First-principles data

crystal, symmetry, case, lab value, method, remark, result
NiC4N6, P42/mnm, "B on the C site (B_C), 1/16 substitution", -, PBEsol+DMFT, -, largest screened d-shell local moment in the paramagnetic phase 1.771 Bohr magnetons; max. instantaneous d moment 1.845 Bohr magnetons
Hf18BiSi11, Amm2, -, -, HISS, -, mean density of states in a window of roughly ±0.4 eV centred on EF 0.432 states/eV per atom
KClF6, R-3, "(11-20) surface, 7.5 Å film", -, TASK, -, E_vac − E_CBM 4.72 eV
(100)-oriented Ni2CoW surface, I4/mmm, d_slab = 5.2 Å, -, vdW-DF2, -, mean density of states in a window of roughly ±0.2 eV centred on EF 1.152 states/eV per atom; spin polarisation in the vicinity of the Fermi level -25.08 %; highest spin magnetic moment among all atomic sites 1.161 Bohr magnetons
PdYMg, P-62m, "Cd on the Mg site (Cd_Mg), 1/9 substitution", -, HSE06, -, mean density of states in a window of roughly ±0.4 eV centred on EF 0.623 states/eV per atom
theta-TaN, -, "Mo on the Ta site (Mo_Ta), 1/18 substitution", -, r²SCAN+SOC, -, mean density of states in a window of roughly ±0.4 eV centred on EF 0.085 states/eV per atom
InGaS2Se, Cm, "(010) surface, 7.6 Å film", -, HSE06, -, computed minimum direct band gap 2.981 eV
CoAg2Cu2, Fmmm, -, -, WC, -, net magnetization 0.31 μB per atom
ordered Hf0.5Zr0.5SnS4, C2/m, "Cl on the S site (Cl_S) (next to 1 Hf, 1 Sn and 1 Zr), 1/32 substitution", -, r²SCAN, -, substitutional energy -1.12 eV
ZrVS2Se2, P-3m1, -, -, rev-vdW-DF2, -, mean density of states in a window of roughly ±0.4 eV centred on EF 0.468 states/eV per atom; spin polarisation in the vicinity of the Fermi level 48.70 %; highest spin magnetic moment among all atomic sites 1.093 Bohr magnetons
Zn3SeTe2, Pmm2, "Bi on the Te site (Bi_Te) (site 2 of 3), 1/8 substitution", -, HSE06, doubtful, total spin moment per cell 0.000 Bohr magnetons; highest spin magnetic moment among all atomic sites 0.000 Bohr magnetons
Zn3NiZr2, -, "(10-10)-oriented slab, ~9 Å thick, indexed on the ordered crystal's axes, outermost Zn replaced by Li", -, HSE06, -, net magnetization 0.41 μB per atom
ZnRhRuTi, P4mm, -, -, PBEsol, without LO-TO splitting, ω_max(Γ) 289 cm⁻¹
Zn2Cd3BeTe6, P1, "Mn on the Zn site (Mn_Zn) (site 1 of 2), 1/4 substitution", -, PBEsol, -, computed largest spacing between adjacent energy levels near the Fermi level 0.963 eV; computed gap between the highest occupied and lowest unoccupied levels 0.963 eV
NiNbSi2, P4/nmm, "neutral Si vacancy (V_Si) (4-fold site), cell size N_atoms = 32", -, OFR2, -, mean density of states in a window of roughly ±0.4 eV centred on EF 0.584 states/eV per atom; total spin moment per cell 0.005 Bohr magnetons; highest spin magnetic moment among all atomic sites 0.001 Bohr magnetons
Zn2RhIr2Y3Mg, Amm2, "neutral Mg vacancy (V_Mg), 36-atom cell, chemical potentials of the pure elements", -, HSE06, doubtful: it includes the strain energy of another functional's geometry, defect formation energy 1.64 eV
MgI2, P3m1, "sheet, 2 layers", -, GAM, -, effective mass of electrons 0.41 m_0
HfZrTa2W4C8, P-1, -, -, PET-OMAD-S (machine-learned potential), -, polycrystalline transverse sound velocity 3.575 km/s; Debye temperature ΘD from the average sound velocity 533.4 K
Ba3SrO3, R3m, -, -, N12, doubtful: the gap is so narrow that the bands may be inverted, effective mass of electrons 0.29 m_0
Mg3ZnSi4N8, C2, -, -, PET-OMat-S+D3(BJ) (machine-learned potential), -, B0 182 GPa
(110)-oriented AlRu2Ti surface, P4/mmm, d_slab = 8.5 Å, -, PBEsol, -, mean density of states in a window of roughly ±0.2 eV centred on EF 0.695 states/eV per atom
(11-20)-oriented ordered In0.2Ga0.8As0.6Sb0.4 surface, R3m, d_slab = 8.4 Å, -, SG4, -, E_vac − E_CBM 3.83 eV
AlHf2N MAX phase, -, -, -, PET-OMat-S (machine-learned potential), -, "elastic stiffness coefficient c44 106.0 GPa; ν (Hill average) 0.234; speed of sound (longitudinal, polycrystalline) 5.199 km/s; polycrystalline transverse sound velocity 3.065 km/s; Debye temperature ΘD from the average sound velocity 402.6 K"
Zn3BeTe4, P3m1, "Sb on the Te site (Sb_Te) (site 3 of 4), 1/16 substitution", -, HSE06, -, computed largest spacing between adjacent energy levels near the Fermi level 2.106 eV; computed gap between the highest occupied and lowest unoccupied levels 0.000 eV
Zn2MgSSe2, I-4m2, -, -, SevenNet-0 (machine-learned potential), -, Voigt–Reuss–Hill shear modulus 22.38 GPa; Young's modulus (Voigt–Reuss–Hill average) 59.45 GPa; elastic stiffness coefficient c11 93.99 GPa; elastic stiffness coefficient c12 29.01 GPa; elastic stiffness coefficient c13 48.50 GPa; elastic stiffness coefficient c33 78.54 GPa
anti-bixbyite Mg3N2, -, "Ge on the Mg site (Ge_Mg), 1/24 substitution", undoped Mg3N2 (Ia-3): band gap = 2.8 eV, PBEsol, -, computed largest spacing between adjacent energy levels near the Fermi level 0.779 eV; computed gap between the highest occupied and lowest unoccupied levels 0.271 eV
SnMgCd8S2Te4Se4, P2/m, -, -, r²SCAN, -, average distance from Sn to its 6 nearest neighbors 2.954 Å; average distance from Mg to its 6 nearest neighbors 2.872 Å
Fe5Co3B8, Pm, "neutral B vacancy (site 3 of 8), 32-atom cell", -, PBEsol, -, largest displacement magnitude among host-lattice atoms 0.070 Å
Pb4Si4Ge5C3, Imm2, -, -, r²SCAN, -, average distance from C to its 4 nearest neighbors 2.127 Å
(010)-oriented Ca2PF surface, Pmmn, d_slab = 6.4 Å, -, r²SCAN, -, electron work function 2.48 eV
WSi2O6, C2/c, -, -, r²SCAN, -, computed energy band gap 0.48 eV
(101)-oriented Ga2Ca2Sr surface, P4/mbm, d_slab = 7.7 Å, -, r²SCAN, doubtful: it includes the strain energy of another functional's geometry, surface energy γ 0.67 J/m^2